{"compound": "rhombohedral TiZr₄", "space_group": "R-3m", "method": "TM", "V/N [Å3/atom]": 21}
{"compound": "orthorhombic BaSrCaF₆", "space_group": "Imm2", "method": "r2SCAN", "V/N [Å3/atom]": 16}
{"compound": "rhombohedral MoCo₃Si₄", "space_group": "R3", "method": "PBEsol", "V/N [Å3/atom]": 12}
{"compound": "monoclinic In₂AlGaSbAs₃", "space_group": "Cm", "method": "r2SCAN", "V/N [Å3/atom]": 27}
{"compound": "PbSi6C7", "space_group": "R3m", "method": "r2SCAN", "V/N [Å3/atom]": 11}
{"compound": "trigonal HfW₃S₆Te₂", "space_group": "P3m1", "method": "r2SCAN+D3(BJ)", "V/N [Å3/atom]": 21}
{"compound": "SbSO3F", "space_group": "P21/m", "method": "SevenNet-l3i5 (machine-learned potential)", "V/N [Å3/atom]": 17}
{"compound": "orthorhombic TaPd₂", "space_group": "Cmcm", "system": "-0.8% (001) biaxial strain", "method": "LDA", "V/N [Å3/atom]": 15, "lab value": "unstrained TaPd2 (Immm): volume 15.36 Å³/atom (diffraction)"}
{"compound": "orthorhombic Ta₂AuAl", "space_group": "Cmm2", "method": "r2SCAN", "V/N [Å3/atom]": 17}
{"compound": "orthorhombic zinc metavanadate", "space_group": "Amm2", "method": "SOGGA", "V/N [Å3/atom]": 15, "lab value": "ZnV2O6 (C2): volume 11.07 Å³/atom (diffraction)"}
{"compound": "hexagonal bismuth selenobromide", "space_group": "P6₃mc", "method": "LDA", "V/N [Å3/atom]": 30}
{"compound": "cubic Li₁₂BiSb₃", "space_group": "Pm-3m", "method": "MACE-MPA-0 (machine-learned potential)", "V/N [Å3/atom]": 18}
{"compound": "tetragonal Be₂Zn₂STe₃", "space_group": "P-4m2", "method": "MACE-MPA-0 (machine-learned potential)", "V/N [Å3/atom]": 24}
{"compound": "rhombohedral In₂Ga₃NAs₄", "space_group": "R3m", "system": "+3% (0001) biaxial strain", "method": "PET-OMat-S (machine-learned potential)", "V/N [Å3/atom]": 24}
{"compound": "cooperite (platinum(II) sulfide)", "system": "uniaxial strain ε = -1% along [100]", "method": "revTPSS", "V/N [Å3/atom]": 18, "lab value": "unstrained PtS (P42/mmc): volume 18.36 Å³/atom (diffraction)"}
{"compound": "hexagonal Sc₃Pd₂Zn₃Si", "space_group": "P-62m", "method": "TM", "V/N [Å3/atom]": 17}